Calculated properties

GGA-PBE predicts that the nickel hydride Ni2H (space group R-3m) (ferromagnetic order) has a largest on-site spin moment of 0.215 μ_B.

Experimentally, Si (Ia-3) has a Debye temperature of 517 K (polycrystal, calorimetric, low-temperature heat capacity). Experimentally, Si (Fd-3m) has a transverse speed of sound of 5.34 km/s. DFT-LDA gives Si (space group Ia-3) a transverse wave speed cT in a polycrystalline solid of 5.065 km s⁻¹ and an elastic Debye temperature θD of 639.8 K.

DFT-LDA gives GePbSn4Te6 (space group C2/m) a formation energy from the elements of -0.25 eV per atom.

DFT-LDA gives the silver chromium hafnium sulfide AgCrHfS4 (space group P2/m) (+1.6% axial strain in the [100] direction) (remark: doubtful: the k-mesh, or the interpolation on it, may be too coarse) a magnetization M of 0.42 μB/atom.

revPBE gives AgAuSc2O4 (space group P-6m2) (on the lattice of AgAuIn2O4) a computed energy gap of 1.51 eV.

RPBE gives the Li-Pd-In compound Li2PdIn (space group F-43m) (+2% axial strain in the [111] direction) a volume of 17.5 A^3/atom.

When CuAl (C2/m) is measured, the volume is 14.03 Å³/atom (diffraction). PBE+rVV10L gives the Cu-Al compound CuAl (space group P4/mmm) a volume of 13.4 A^3/atom.

r2SCAN+rVV10 predicts that In2SeS (space group P-6m2) has a formation energy from the elements of -0.69 eV per atom.

Experiment gives Si3N4 (amorphous) at ambient pressure a band gap of 5.0 eV (stoichiometric). HSE06@PBE gives beta-Si3N4 (space group P63/m) (at 8 GPa) a computed energy gap of 5.83 eV.

GGA-PBEsol gives the magnesium aluminum boride MgAl3B8 (space group Fmmm) a DOS near EF (about ±0.4 eV) of 0.108 states/eV per atom and a total energy with respect to the Pmmm-ordered phase of 4.198 meV atom⁻¹.

As measured, BN (hexagonal (h-BN), P63/mmc) has a smallest direct gap of 6.4 eV (film, 300 K, photocurrent spectroscopy). GW (G₀W₀@PBE) predicts that h-boron nitride (space group P63/mmc) (+2.4% axial strain in the [1-100] direction) has a computed Eg^dir of 4.994 eV.

r²SCAN predicts that the Mn-W-Co-Ni compound MnWCoNi (space group Fmmm) ((001) biaxial strain, ε = -1.5%) has a volume of 11.4 A^3/atom.

MACE-MPA-0 (machine-learned potential) gives the barium strontium titanium oxide Ba2SrTi3O9 (space group P4/mmm) (-1% axial strain in the [001] direction) a volume of 12.8 A^3/atom.

r²SCAN predicts that Al2As5BGaSb (space group R3m) has a formation energy from the elements of -0.10 eV per atom.

HSE03 predicts that Mo4S3Se5 (space group P3m1) has a computed energy gap of 0.91 eV.

GGA-PBE predicts that AsBiLi2O8Pt4 (space group P4mm) has a volume of 13.2 A^3/atom.